Calculations on Y5NiTe4 [I4/m] (on the lattice of Y5NiSe4) with PBEsol yield a density of states within about 0.2 eV of the Fermi level of 0.604 states/eV per atom, a shear modulus (Hill average) of 47.10 GPa, a Young's modulus (Hill average) of 125.8 GPa, an elastic constant C11 of 250.5 GPa, an elastic constant C12 of 90.35 GPa and an elastic constant C13 of 39.49 GPa.
With LDA, we obtain for FeIr6Cu [P4/mmm] (remark: doubtful) a shear modulus (Hill average) of 184.6 GPa, a Young's modulus (Hill average) of 473.3 GPa, an elastic constant C11 of 563.6 GPa, an elastic constant C12 of 262.7 GPa, an elastic constant C13 of 265.1 GPa and an elastic constant C33 of 545.6 GPa.
Calculations on MgCdHfO4 [Imma, no. 74] with MACE-MPA-0 (machine-learned potential) yield a bulk modulus of 128 GPa.
Calculations on MnRh2WO8 [Cmmm, no. 65] with PBEsol yield a density of states within about 0.4 eV of the Fermi level of 0.447 states/eV per atom, a spin polarisation near the Fermi level of 16.14 % and a largest spin moment on one atom of 2.274 μB.
Calculations on thortveitite-type manganese pyrovanadate (-0.8% (001) biaxial strain) with HSE06 yield a lowest optical phonon at the zone centre (negative if imaginary) of 89.32 cm⁻¹.
With r²SCAN+SOC, we obtain for Sr2InBi5 [Cmmm, no. 65] (sheared by +2.25% between the [100] and [010] axes) a density of states within about 0.2 eV of the Fermi level of 0.547 states/eV per atom.
Calculations on WMn2B4 [Immm, no. 71] (+1.5% (010) biaxial strain) with r2SCAN yield a density of states within about 0.2 eV of the Fermi level of 0.327 states/eV per atom, a spin polarisation near the Fermi level of -20.10 % and a largest spin moment on one atom of 2.390 μB.
With HSE06, we obtain for Y2ScTiO6 [R-3, no. 148] an onset of strong absorption (10 per μm) of 2.532 eV, a reflectance at 589 nm of 15.14 %, a refractive index at 589 nm of 2.274, an extinction coefficient at 589 nm of 0.000, a refractive index at 193 nm of 2.590 and an extinction coefficient at 193 nm of 0.133.
With r²SCAN+D3(BJ), we obtain for C2H4N2Te2 [P2_1/c, no. 14] (with the lattice vectors of C2H4N2Se2) a mean electron mass of 0.92 electron masses.
With B1WC, we obtain for ordered Cd0.75Zn0.25S [R-3m, no. 166] (at 12 gigapascals) a calculated smallest direct gap of 1.042 eV and a median energy of the optical transitions of 5.968 eV.
Calculations on In3PtAu2 [P4/mmm] with PBEsol yield a density of states within about 0.2 eV of the Fermi level of 0.323 states/eV per atom, an elastic constant C11 of 131.0 GPa, an elastic constant C12 of 100.9 GPa, an elastic constant C13 of 107.0 GPa, an elastic constant C33 of 144.1 GPa and an elastic constant C44 of 25.81 GPa.
Calculations on antimony telluride [R-3c, no. 167] (under uniaxial strain of +1% in the [1-100] direction) with r²SCANh yield an energy relative to the unstrained cell of -4.890 meV/atom and a uniaxial stress, positive in tension of -0.242 GPa.
Calculations on Ga4Al3Sb4As3 [Imm2] with PET-OMat-S (machine-learned potential) yield a bulk modulus of 51 GPa.
With HSE06+D3, we obtain for C6H11Cl3O2 [P2_1/c, no. 14] (at 1 gigapascals) a lattice constant a of 12.30 Å, a lattice constant b of 4.868 Å, a lattice constant c of 15.96 Å, a density of 1.753 g/cm³, a mean distance to the nearest neighbour of 1.166 Å and a shortest distance from O to its first shell of neighbours of 0.979 Å.
Calculations on MgBeSe2 [P3m1, no. 156] with r2SCAN yield a calculated smallest direct gap of 3.347 eV.
Experiment gives U2Pt2Sn (P42/mnm) a band gap of 0 eV (a metal, no gap). Calculations on U2Pt2Sn [P4/mbm, no. 127] with HSE06 yield a calculated band gap of 0.0 eV.
With r2SCAN, we obtain for MgTl2SiTeSe3 [Cm] a hole mass (harmonic mean over directions) of 0.591 m_e and a median energy of the optical transitions of 4.585 eV.
With r2SCAN, we obtain for PO2 [I4_1/amd, no. 141] a volume of 10 Å³ per atom.
Calculations on MgGeP2 [Amm2] with PET-OMat-S (machine-learned potential) yield an energy of formation of -0.2 eV per atom.
With mBEEF, we obtain for Zr2Fe2Ir4CoNi3Ga4 [Fmm2] a density of states within about 0.4 eV of the Fermi level of 0.502 states/eV per atom, a spin polarisation near the Fermi level of 4.23 % and a largest spin moment on one atom of 2.998 μB.
Calculations on Sc3IrO6 [R-3, no. 148] with r2SCAN (remark: doubtful) yield a hole mass (harmonic mean over directions) of 2.349 m_e.
Calculations on ordered SnS0.8Se1.2 [C2/m, no. 12] with rev-vdW-DF2 yield a hole mass (harmonic mean over directions) of 0.894 m_e.
With LDA, we obtain for Ca3MgO12 [C2, no. 5] a mean electron mass of 1.88 electron masses.
Calculations on Fe4Si3Ge3 [C222] (+0.75% uniaxial strain along [001]) with r2SCAN yield a longest distance from Fe to its first shell of neighbours of 2.925 Å and a mean transverse strain of -0.171 %.